Simulation summary

Q: What does rev-vdW-DF2 give for Ga2PBr (#187)?
A: The hole eff. mass (directional harmonic avg.) is 0.838 mₑ.

Task: estimate the PET-MAD-S 1.6 (machine-learned potential) result for Sb3AsSe3 (#160).
Answer: enthalpy of formation -0.09 eV/atom

Q: What does DFT (PBE) give for CoNiSb6 (C2/m) (-2% biaxial strain in the (001) plane)?
A: The calculated bandgap energy is 0.00 eV.

Q: What does optB88-vdW+U give for In2O (indium suboxide) (#224)?
A: The density of states within about 0.2 eV of the Fermi energy is 0.584 states/eV per atom.

Task: estimate the revTPSS result for Li2O (lithium oxide) (#224).
Answer: cell volume per atom 12.0 Å3/atom
Measurements on Li2O (Fm-3m) find a volume of 8.22 Å³/atom (diffraction).

Q: What does DFT (PBE) give for NdCoB2 (#31)?
A: The enthalpy of formation is -0.27 eV/atom.

Q: What does HSE06@PBE give for BaPt2S3 (#92) (+1.6% biaxial strain in the (001) plane, other dimensions held)?
A: The calculated smallest direct gap is 2.194 eV.

Q: What does WC give for SiGe (P-6m2) (-1% biaxial strain in the (10-10) plane)?
A: The calculated smallest direct gap is 0.371 eV.

Task: estimate the MACE-MPA-0 (machine-learned potential) result for Fe5Rh4Ir (P4/m).
Answer: polycrystalline shear modulus in the Voigt-Reuss-Hill approximation 56.75 GPa, E_VRH 155.6 GPa, elastic tensor component C11 288.5 GPa, elastic tensor component C12 126.8 GPa, elastic tensor component C13 187.4 GPa and elastic tensor component C33 229.2 GPa

Task: estimate the GFN1-xTB (tight binding) result for CSi3 (P3m1) (+1% uniaxial strain along [0001], other dimensions held).
Answer: density of states within about 0.2 eV of the Fermi energy 0.054 states/eV per atom, strain energy per atom 1.473 meV atom⁻¹ and uniaxial stress (+ tensile, − compressive) 2.726 GPa

Task: estimate the DFT (PBE) result for L12 FePd3 (remark: doubtful).
Answer: density of states within about 0.2 eV of the Fermi energy 0.901 states/eV per atom

Task: estimate the r2SCAN+rVV10 result for SnTeO4 (Pnma).
Answer: enthalpy of formation -1.00 eV/atom